Simulation summary

LiSbTeO6 (space group P-31c, no. 163) by DFT (r2SCAN) → cell volume per atom 12.2 Å³ per atom
sodium yttrium oxide (Na5YO4) (space group Pbca, no. 61) by DFT (r2SCAN) → cell volume per atom 15.7 Å³ per atom
silver zinc indium telluride (AgZnInTe3) (space group Cm, no. 8) by hybrid DFT (HSE06) → cell volume per atom 32.4 Å³ per atom
Ba3Lu2O6 (space group I4/mmm) by DFT (r2SCAN) → cell volume per atom 18.0 Å³ per atom
Hg3Se2S (space group Cc, no. 9) by r2SCAN+rVV10 → cell volume per atom 27.8 Å³ per atom
intermetallic TbPdGa2 (space group Cmcm, no. 63) by DFT (r2SCAN) → cell volume per atom 18.4 Å³ per atom
SmCoGa5 (space group P4/mmm) by DFT (r2SCAN) → cell volume per atom 17.4 Å³ per atom
zirconium nitride (Zr5N4) (space group P-3m1, no. 164) by DFT (r2SCAN) → cell volume per atom 13.5 Å³ per atom
intermetallic Sr3Pt4In4 (space group Immm, no. 71) by DFT (r2SCAN) → cell volume per atom 23.6 Å³ per atom
ZrGeSb (space group P4/nmm, no. 129) by DFT (PBEsol) → cell volume per atom 20.6 Å³ per atom
BaZr(AsO4)2 (space group C2/m, no. 12) by hybrid DFT (HSE06) → cell volume per atom 16.3 Å³ per atom
RuSb3O7 (space group C2, no. 5) by r2SCAN+rVV10 → cell volume per atom 13.3 Å³ per atom
barium hafnium titanium oxide (Ba2HfTiO6) (space group P4mm, no. 99) by r2SCAN+rVV10 → cell volume per atom 13.7 Å³ per atom
Bi7RhSi8O28 (space group P1, no. 1) by DFT (r2SCAN) → cell volume per atom 13.1 Å³ per atom
potassium beryllium selenide (K2BeSe2) (space group Ibam, no. 72) by DFT (r2SCAN) → cell volume per atom 26.7 Å³ per atom
intermetallic Ru3Rh13 (space group Amm2, no. 38) by DFT (r2SCAN) → cell volume per atom 13.7 Å³ per atom
scandium antimonide (Sc5Sb3) (space group Pnma, no. 62) by r2SCAN+rVV10 → cell volume per atom 23.1 Å³ per atom
scandium germanide (ScGe3) (space group Cmcm, no. 63) by DFT (PBEsol) → cell volume per atom 17.9 Å³ per atom
intermetallic HfMnFe4 (space group F-43m, no. 216) by DFT (r2SCAN) → cell volume per atom 13.3 Å³ per atom
C12TeF10 (space group P21) by DFT (r2SCAN) → cell volume per atom 14.1 Å³ per atom
Ba2InO3Br (space group P4/nmm, no. 129) by DFT (r2SCAN) → cell volume per atom 20.2 Å³ per atom
Ba6Cd2In (space group Fmmm) by DFT (LDA) → cell volume per atom 41.4 Å³ per atom
intermetallic VZn2Ga (space group P4/mmm, no. 123), treated as non-magnetic by r2SCAN+rVV10 → cell volume per atom 13.5 Å³ per atom
stannite-type Cu2MgSnS4 by DFT (r2SCAN) → cell volume per atom 20.6 Å³ per atom
hafnium zirconium nitride (Hf3ZrN2) (space group C2/m, no. 12) by DFT (r2SCAN) → cell volume per atom 15.7 Å³ per atom
VCrIr2 (space group P4/mmm) by DFT (r2SCAN) → cell volume per atom 13.6 Å³ per atom
sodium nickel carbide (NaNiC2) (space group Amm2, no. 38) by DFT (r2SCAN) → cell volume per atom 12.6 Å³ per atom
Na2HgSiTe4 (space group C2), no spin by r2SCAN+rVV10 → cell volume per atom 32.0 Å³ per atom
BiInO4 (space group P2/c) by r2SCAN+rVV10 → cell volume per atom 13.0 Å³ per atom
intermetallic La5Ru3Al2 (space group I213, no. 199), treated as non-magnetic by DFT (r2SCAN) → cell volume per atom 24.6 Å³ per atom
zircon-type TbAsO4 by DFT (r2SCAN) → cell volume per atom 13.2 Å³ per atom [lab value: volume 13.33 Å³/atom (diffraction)]
HfZr2N3 (space group P-3m1) by DFT (r2SCAN) → cell volume per atom 11.9 Å³ per atom